DFT results

Formula & Symmetry & Case & Method & Calculated lowest direct bandgap [eV] & experiment \\
\hline
cubic elpasolite Cs₂KInCl₆(110) & - & 15.4 Å thick film & HSE & 4.851 & - \\
Al2 As5 B2 Ga1(112̄0) & R3m & 3.8 Å thick film & HSE & 1.860 & - \\
2H-tungsten disulphide & P6₃/mmc & nanosheet, 3L & r2SCAN+D3(BJ) & 1.918 & bulk WS2 (P63/mmc): smallest direct gap 1.97 eV (spectroscopic ellipsometry) \\
Al1 C1 O1 Y1(112̄0) & P6₃mc & 5.1 Å thick film & HSE & 1.374 & - \\
Rb2PbO3 & Pnma & (100) surface, 9.1 Å film & HSE03 & 1.511 & - \\
Hg1 In1 P1 Se1(112̄0) & R3m & 10.5 Å thick film & BEEF-vdW & 0.804 & - \\
Cd1 In1 P1 S1 & R3m & - & HSE & 1.563 & - \\
yttrium niobate & P2/c & - & HSE & 5.315 & YNbO4 (C2/c): optical gap 4.1 eV (absorbance spectrum) \\
As1 B2 In1 P2(112̄0) & P3m1 & 7.0 Å thick film & HSE & 1.380 & - \\
As5 B1 Ga2 In2(112̄0) & R3m & 6.0 Å thick film & v2-sregTM & 0.301 & - \\
Ag1 O4 V1 Zn1 & - & film with its surfaces parallel to the (100) planes, ≈8 Å thick, O → Se substitution at the outermost O sites & LDA & 1.363 & - \\
Pt3 Rb2 S4(110) & Fmmm & 5.5 Å thick film & r²SCAN & 0.490 & - \\
S8 Ti1 Zr3 & R3̄m & nanosheet, 1 monolayer & rVV10 & 0.745 & - \\
InBiTe2 & R3m & - & HISS & 0.593 & - \\
barium bismuth oxyborate(001) & C2/m & 12.8 Å thick film & HSE & 4.684 & - \\
P2WO8 & P-3m1 & - & HSE & 3.106 & - \\